formula, space group, system, lab value, functional, remark, result
monoclinic intermetallic Fe₉CoPt₂, No. 10, "neutral Pt vacancy, 24-atom supercell", -, DFT (r2SCAN), doubtful: a label or description may not fit the structure that was computed, average outward displacement of the defect's nearest neighbors -0.067 Å
cubic Hf₃NbN₄ (hafnium niobium nitride), No. 221, -, -, AM05, -, electronic density of states near the Fermi level (within about 0.4 eV) 0.398 states/eV per atom
monoclinic ordered In₀.₇₅Ga₀.₂₅Se, No. 6, "isolated sheet, 2-layer slab", -, PBE0@PBE, -, computed E_gap 2.3 eV
wurtzite CdTe, P63mc, "(11-20) surface, 9.2 Å film", -, revPBE+D3(BJ), doubtful: it includes the strain energy of another functional's geometry, surface energy 0.4 J/m²
trigonal ordered MoSe₀.₂₅Te₁.₇₅, No. 156, "neutral Mo antisite on the Te site (site 5 of 7), relative to the pure elements, supercell of 36 atoms", -, DFT (LDA), doubtful: it includes the strain energy of another functional's geometry, energy of formation 4.2 eV
rhombohedral ordered In₀.₅Al₀.₅P₀.₅Sb₀.₅(112̄0) surface, No. 160, 10.5 Å thick layer, -, RPBE, doubtful: it includes the strain energy of another functional's geometry, surface energy 0.2 J/m²
Pt2S2SeTe, Pm, "As substituting for Te, 1 in 4", -, PBE+D3(BJ), -, electronic density of states near the Fermi level (within about 0.4 eV) 0.254 states/eV per atom
LaCuOSe, P4/nmm, "(100) surface, 4.0 Å film", -, DFT (PBE), -, ionisation energy 4.0 eV
wurtzite InAs, P63mc, -, InAs (F-43m): volume 27.79 Å³/atom (diffraction), PET-MAD-S 1.6 (machine-learned potential), -, volume 28 Å³ per atom
wurtzite ZnO, P63mc, "(10-10) surface, 8.4 Å film", electron affinity 4.6 eV ((10-10) face), PBE+D3+U, -, electron affinity χ 4.5 eV
TaAs2, C2/m, "(001) surface, 20.2 Å film", -, DFT (r2SCAN), -, computed E_gap 0.0 eV
tetragonal ordered Hf₀.₅Ti₀.₅O₂, No. 141, -, Hf0.5Ti0.5O2 (Pbcn): density 7.21 g/cm³, DFT (PBE), -, D_calc 6.517 g cm⁻³; average distance from each atom to its closest neighbor 1.860 Å; lattice constant c 6.405 Å; mean separation ⟨d⟩ between hafnium and its 8 closest neighbors 2.240 Å
TaMoN2, P-3m1, -, -, WC, -, computed E_gap 0.0 eV
trigonal ordered In₀.₇₅Ga₀.₂₅As, No. 156, -, -, PBE+D4, doubtful: it includes the strain energy of another functional's geometry, enthalpy of mixing ΔH_mix from the P63mc end members InAs and GaAs 23.63 meV/atom
tetragonal tin antimonide, No. 123, -, "SnSb (alloy, R-3m): band gap 0 eV (metallic, no gap)", PW91, -, computed E_gap 0.0 eV
rhombohedral MnNiSe₂ (manganese nickel selenide), No. 160, "isolated sheet, 2-layer slab", -, rev-vdW-DF2, doubtful, vacuum work function 4.7 eV
β-mercury sulfide, No. 216, -, "formation enthalpy -53.6 kJ/mol (metacinnabar, 298 K)", DFT (PBEsol), -, formation enthalpy -0.2 eV atom⁻¹
monoclinic Si₆CGe₅, No. 8, "Sn atom occupying a Si lattice site (site 3 of 6), on 1 of 18 sublattice sites", -, DFT (LDA), -, electronic density of states near the Fermi level (within about 0.4 eV) 0.103 states/eV per atom
Mg4ZnO5, R-3m, "In substituting for Zn, 1 in 4", -, DFT (LDA), -, computed largest eigenvalue gap in the neighborhood of the Fermi level 2.704 eV; computed ε(lowest unoccupied) − ε(highest occupied) 0.000 eV
rhombohedral ScInAl₂O₆ (scandium indium aluminum oxide), No. 146, "neutral In vacancy, 40-atom supercell", -, DFT (PBEsol), -, average outward displacement of the defect's nearest neighbors 0.131 Å; max. displacement of host atoms 0.180 Å
rhombohedral YScAl₂O₆ (yttrium scandium aluminum oxide), No. 146, -, -, DFT (PBEsol), doubtful: it includes the strain energy of another functional's geometry, enthalpy of mixing ΔH_mix from the R3 end members YAl₃O₆ and YSc₃O₆ 59.13 meV/atom
cubic barium fluoride, No. 225, "neutral Ba vacancy, 24-atom supercell", -, DFT (PBE), -, largest on-site spin moment 0.166 Bohr magnetons
rhombohedral GeSb₂SeTe₃, No. 160, "isolated sheet, layer number N = 1", -, r²SCAN+rVV10, -, computed direct band gap 0.601 eV
trigonal YGa₂N₃ (yttrium gallium nitride), No. 156, "Al atom occupying a Ga lattice site (site 2 of 2), on 1 of 8 sublattice sites", -, SevenNet-l3i5 (machine-learned potential), -, energy of substitution -1.6 eV